SrNpF5 (space group Cc) by r²SCAN (remark: the magnetic order is undecided) -> largest atomic magnetic moment 3.55 μB, magnetization 0.49 T, magnetic energy difference ΔE = E$_{other}$ − E$_{FM}$ (lowest-energy other order) 0.0 meV per magnetic atom
Cr$_2$VWO$_8$ (space group Immm, #71) by r²SCAN+U -> theoretical VBM–CBM gap 0.40 eV
Rb$_2$TiSiO$_5$ (space group C2/m, #12) by r²SCAN -> mass density 3.10 g cm⁻³, energy relative to competing phases 42 meV atom⁻¹, E$_{coh}$ 5.56 eV atom⁻¹
orthorhombic FeTlO2 (space group #46), transition: Néel by r²SCAN+U fit to orders, mean field -> mean-field T_N from exchange constants fitted to magnetic orderings 1206 K
W$_2$MnB$_2$ (space group P4/mbm, #127) by r²SCAN -> largest atomic magnetic moment 2.42 μB, magnetization 0.00 T, absolute DOS spin polarization at E$_F$ 0.0 %, magnetic energy difference ΔE = E$_{other}$ − E$_{FM}$ (lowest-energy other order) -36 meV per magnetic atom
bismuth selenide bromide (space group Pnma, #62) by an optimally tuned hybrid (PBE-based) -> tuned short-range Hartree–Fock exchange fraction 35.7 %, Wannier spread Ω of the orbital used for tuning 2.06 Å²
Sc$_8$Ru (space group P-62m, #189) by GGA-PBEsol -> magnetic moment 0.00 μ_B/atom
Rb$_2$NaAu$_3$Bi$_2$ (space group C2/m, #12) by r²SCAN+rVV10 -> modulus of rigidity (G) 10 GPa, Young's modulus E 27 GPa
silver gallium ditelluride (space group P4$_1$2$_1$2, #92) by r²SCAN -> magnetic moment 0.00 μ_B/atom
Sr3Co2N4 (space group I4/mmm) by r²SCAN -> average volume per atom 17.5 Å³ per atom
TiAs$_2$Se$_5$ (space group C2, #5) by vdW-DF-cx -> heat of formation -0.45 eV atom⁻¹
La$_2$MnFeSi$_4$ (space group Amm2, #38) by r²SCAN -> mass density 5.45 g cm⁻³, energy relative to competing phases 15 meV atom⁻¹, E$_{coh}$ 4.91 eV atom⁻¹, density of states at the Fermi level 0.46 per eV per atom
ZrNbMoB$_6$ (space group R-3m, #166) by GGA-PBE -> modulus of rigidity (G) 219 GPa, Young's modulus E 518 GPa
Ag2Co2SnS5 (space group C2) by r²SCAN -> average volume per atom 21.4 Å³ per atom
BaZnSn (space group P63/mmc) by r²SCAN -> average volume per atom 31.7 Å³ per atom; vs lab value: volume 31.37 Å³/atom (diffraction)
Na$_3$Ni$_2$SbO$_6$ (space group Fddd, #70) by r²SCAN -> heat of formation -1.63 eV atom⁻¹
Ta$_5$W$_2$Re$_2$Sn (space group R-3m, #166) by r²SCAN -> mass density 17.22 g cm⁻³, E$_{coh}$ 7.57 eV atom⁻¹, density of states at the Fermi level 0.31 per eV per atom
Ba$_3$Lu$_4$O$_9$ (space group R32, #155) by HSE -> heat of formation -3.27 eV atom⁻¹
magnesium gallium sulfide (space group I-4, #82) by r²SCAN+rVV10, averaged at 300 K -> average effective mass of holes 1.49 m_e
Na$_2$Fe$_5$O$_8$ (space group P1, #1) by r²SCAN -> largest atomic magnetic moment 3.48 μB, magnetization 0.23 T, magnetic energy difference ΔE = E$_{other}$ − E$_{FM}$ (lowest-energy other order) -367 meV per magnetic atom
Fe$_8$As (space group R-3, #148), transition: Curie by r²SCAN linear response, Monte Carlo -> linear-response Curie temperature T$_C$ 1548 K
NbMoS$_2$Br$_2$ (space group Imm2, #44) by r²SCAN+rVV10 -> theoretical VBM–CBM gap 0.66 eV
Li$_2$ZrS$_3$ (space group C2/m, #12) by GGA-PBE -> average volume per atom 18.1 Å³ per atom
LiMnFeO4 (space group Imma) by GGA-PBE -> theoretical VBM–CBM gap 0.31 eV
FeSi$_4$P$_4$ (space group P1, #1) by r²SCAN+rVV10 -> average volume per atom 15.8 Å³ per atom
Pt$_2$Zn$_3$Al (space group Cmmm, #65) by r²SCAN -> modulus of rigidity (G) 48 GPa, Young's modulus E 128 GPa
MnPtF6 (space group R-3) by r²SCAN -> largest atomic magnetic moment 4.07 μB, magnetization 0.00 T, magnetic energy difference ΔE = E$_{other}$ − E$_{FM}$ (lowest-energy other order) -13 meV per magnetic atom
RuSi$_2$P$_4$ (space group Cm, #8) by HSE -> theoretical minimum vertical gap between the valence and conduction bands 2.03 eV
iron sesquioxide (space group Cc, #9) by a test of r²SCAN+U's magnetic order (no splitting calculated) -> average altermagnetic spin splitting (HSE06) 0.000 eV
TaW$_2$ (space group Fd-3m, #227) by GGA-PBE -> mass density 17.34 g cm⁻³, energy relative to competing phases 140 meV atom⁻¹, E$_{coh}$ 8.25 eV atom⁻¹, density of states at the Fermi level 0.88 per eV per atom
Y2Tl3 (space group Fdd2), no spin by r²SCAN -> mass density 9.75 g cm⁻³, E$_{coh}$ 3.30 eV atom⁻¹, density of states at the Fermi level 0.66 per eV per atom
NaBa4As3O (space group I4/mcm) by r²SCAN+rVV10 -> magnetic moment 0.00 μ_B/atom